Within r2SCAN, the (100) facet of In6P5As (#5) (18.8 Å thick film) is found to have a theoretical energy gap of 1.17 eV.
Mn2IrN (P-6m2) was studied in HSE06, where its theoretical energy gap equals 0.00 eV.
Within PBEsol, the (010) surface of orthorhombic CoSe2 (Pnnm) (11.4 Å film) is found to have a theoretical energy gap of 0.00 eV. Measurements on bulk CoSe2 (Pa-3) find a band gap of 0 eV (a metal, no gap).
Within HISS, the (0001) facet of MnFe2Ni2 (#166) (8.0 Å thick film) is found to have a theoretical energy gap of 0.00 eV.